Sc$_2$OsPd (P4/mmm, #123); PET-OMat-S (machine-learned potential); compression modulus: 127 GPa
PtPd$_3$Ni$_4$ (I4/mmm, #139), +3% biaxial strain parallel to (001), zero out-of-plane strain; TM; net magnetization: 0.57 μB/atom
LiScRhSb (F$\bar{4}$3m, #216); GGA-PBEsol; lowest ω$_{opt}$(Γ) (< 0 if imaginary): 160.7 cm^-1
Ni4Sn3In (Cm); SevenNet-0 (machine-learned potential); VRH shear modulus G: 26.79 GPa; Hill-averaged Young's modulus: 74.19 GPa; ν$_H$: 0.385; speed of sound (longitudinal, polycrystalline): 4.128 km/s; transverse elastic wave velocity in the polycrystal: 1.788 km/s; θ$_D$^el: 231.7 K
titanium(IV) carbide (P6$_3$/mmc, #194); r²SCAN; electronic density of states near the Fermi level (within about 0.2 eV): 0.238 states/eV per atom; average electron speed at the Fermi level: 4.438 10⁵ m/s; VRH shear modulus G: 148.6 GPa; Hill-averaged Young's modulus: 369.5 GPa; energy relative to the rock-salt phase: 448.9 meV/atom; ν$_H$: 0.243; vs measured: TiC (cubic, Fm-3m): shear modulus = 182 GPa (293 K, polycrystal average from single-crystal data); TiC (fcc, Fm-3m): Young's modulus = 451 GPa; TiC (phase not stated): Poisson's ratio = 0.19 (near-stoichiometric)
BaSiN$_2$O$_8$ (C2/m, #12); HSE; average distance from the N site to its 4 nearest neighbors: 1.368 angstrom
Al$_2$CS (I$\bar{4}$2d, #122); SevenNet-l3i5 (machine-learned potential); VRH shear modulus G: 52.42 GPa; Hill-averaged Young's modulus: 136.8 GPa; single-crystal elastic constant C11: 160.1 GPa; single-crystal elastic constant C12: 98.13 GPa; single-crystal elastic constant C13: 95.99 GPa; single-crystal elastic constant C33: 151.6 GPa
W$_5$Mo$_7$ (P2/m, #10), +1% biaxial strain parallel to (001); LDA (remark: doubtful); electronic density of states near the Fermi level (within about 0.4 eV): 0.583 states/eV per atom
strontium metaniobate (Pmma, #51); r²SCAN; mean atomic volume: 13.6 Å^3/atom; vs measured: SrNb2O6 (P21/c): volume = 13.18 Å³/atom (diffraction)
low quartz (silicon(IV) oxide); HSE06@PBE; computed E$_g$: 7.79 eV; vs measured: band gap = 9.0 eV (quartz, approximate)
elpasolite Cs$_2$NaYBr$_6$ (Fm$\bar{3}$m, #225); LDA; electron effective mass m*: 1.00 m0
C$_2$H$_8$IN (C2/m, #12); r2SCAN+D3(BJ); ΔE$_f$: -0.33 eV per atom
zinc polonide (F$\bar{4}$3m, #216); B3LYP; mean atomic volume: 33.6 Å^3/atom; vs measured: volume = 31.39 Å³/atom (diffraction)
CaMg$_2$Ru (Cmcm, #63); vdW-DF2; mean atomic volume: 23.1 Å^3/atom
Hf$_3$Co$_2$Cu$_3$ (P$\bar{6}$2m, #189); MS-B86bl; computed E$_g$: 0.00 eV
In$_2$Al$_5$P$_5$Sb$_2$ (R3m, #160), [11$\bar{2}$0] axis strained uniaxially by +1.5%; GGA-PBEsol; energy difference ΔE with respect to the unstrained lattice: 1.561 meV/atom; stress along the uniaxial loading direction (positive for tension): 1.381 GPa